First-principles data

r2SCAN+rVV10 gives Cs2Ac3SbTe4 (space group R-3m) a volume of 44.2 Å³/atom.
hybrid DFT (HSE06) predicts that Lu2HgF8 (space group Cmcm) has an energy of formation of -3.44 eV/atom.
a study of an altermagnet's splitting in HSE06 (with r2SCAN+rVV10's k-mesh correction) gives K3TaMn2P4 (space group Cm) a mean altermagnetic splitting in HSE06 of 0.392 eV.
DFT (r2SCAN) predicts that SrCo2H6 (space group P6_3/mcm) has an energy of formation of -0.28 eV/atom.
DFT (r2SCAN) predicts that Sr2NiSi3 (space group P6/mmm) has a net moment of 0.00 μB/atom.
DFT (r2SCAN) predicts that Rb2K3Cu7P4 (space group P-3m1) has a net moment of 0.00 μB/atom.
DFT (r2SCAN) gives Al2SiO5 (space group C2/c) a density of 3.99 g/cm³, an energy above competing phases of 85 meV/atom and a cohesive energy of 6.38 eV/atom. As measured, Al2SiO5 (β) has a density of 3.25 g/cm³.
r2SCAN+D4 predicts that AlGe2I7 (space group P31m) has an energy of formation of -0.44 eV/atom.
hybrid DFT (HSE06) gives FeO3F2 (space group P6_3/mmc) a theoretical least direct gap of 1.07 eV.
DFT (r2SCAN) predicts that Rh2O3 (space group Fddd) has a net moment of 0.00 μB/atom.
the RPA on the volume (on PBEsol's orbitals) gives anti-Ruddlesden–Popper Ba4As2O a volume by the RPA of 32.69 Å³ per atom.
DFT (PBE) predicts that AgCuF8 (space group Imm2) has an energy of formation of -0.87 eV/atom.
DFT (r2SCAN) predicts that LiMn8Ge3 (space group Imm2) has a largest atomic moment of 3.78 μB, a magnetisation of 0.34 T, a size of the spin polarisation at Fermi level of 57 % and a lead of parallel spins over the best other order of -166.1 meV per magnetic atom.
r2SCAN+U predicts that FeMoO4 (space group I4/mmm) has a net moment of 0.10 μB/atom.
hybrid DFT (HSE06) predicts that Na4SiO4 (space group Fddd) has a theoretical least direct gap of 4.75 eV.
DFT (r2SCAN) predicts that Sr3ZnPtO6 (space group R-3c) has an energy to give off O2 of 3.45 eV per molecule and a mass that the first step gives off as O2 of 2.7 %.
r2SCAN+U gives TiF2 (space group P4_2/mnm) a largest atomic moment of 1.39 μB, a magnetisation of 0.00 T and a lead of parallel spins over the best other order of -3 meV per magnetic atom.
DFT (PBE) predicts that Ca2HfGeO6 (space group P21/c) has a net moment of 0.00 μB/atom.
hybrid DFT (HSE06) gives gamma-Sr2GeSe4 a theoretical band gap of 2.71 eV. In experiments on Sr2GeSe4 (Ama2), the band gap is 2.0 eV (optical).
DFT (PBEsol) predicts that KNa2Sb (space group Fm-3m) (compare: mixture) has a band gap in PBEsol of 0.78 eV. Measurements on KNa2Sb (Fm-3m) find a band gap of 1.0 eV (cubic, p-type photocathode).
r2SCAN+rVV10 gives CrSiN2 (space group I-42d) a density of 4.33 g/cm³, an energy above competing phases of 165 meV/atom and a cohesive energy of 5.47 eV/atom.
DFT (r2SCAN) predicts that MoSi2P4 (space group P6_3/mmc) has a density of 3.42 g/cm³, an energy above competing phases of -14 meV/atom and a cohesive energy of 4.43 eV/atom.
DFT (r2SCAN) predicts that Ra2GdBiO6 (space group P6_3mc) (remark: the magnetic order is undecided) has a net moment of 0.70 μB/atom.
r2SCAN+rVV10 predicts that CaInAlTe4 (space group I-4) has a density of 4.64 g/cm³, an energy above competing phases of 74 meV/atom and a cohesive energy of 3.47 eV/atom.